compound, symmetry, case, experiment, theory, remark, result
Li2RhAl, F-43m, +3.6% uniaxial strain along [110], unstrained Li2RhAl (F-43m): volume 13.57 Å³/atom (diffraction), vdW-DF, -, mean atomic volume 14 Å3/atom
CuAu-type In0.5Ga0.5As, -, -, -, PET-OMAD-S+D3(BJ) (machine-learned potential), -, K_0 63 GPa
AlAs3Ga2, P3m1, biaxially strained by +1.2% in the (0001) plane, -, PBEsol, -, mean atomic volume 23 Å3/atom
MgPbS2, R3m, -, -, HSE06, -, calculated band gap E_g 2.0 eV
Pb2HfSnO6, P4mm, P4mm order with 33% unlike pairs, -, PBEsol, -, mean atomic volume 14 Å3/atom
Cu2Mg5O7, C2/m, -, -, r2SCAN, doubtful, mean atomic volume 9 Å3/atom
Al5GaN6, Pm, -, -, PBEsol, -, "⟨d_NN⟩ (N site, 4-fold coordination) 1.904 angstrom"
ordered In0.75Ga0.25Te, I422, biaxially strained by -1.5% in the (110) plane, -, r2SCAN, -, strain component in the direction normal to (110) 0.895 %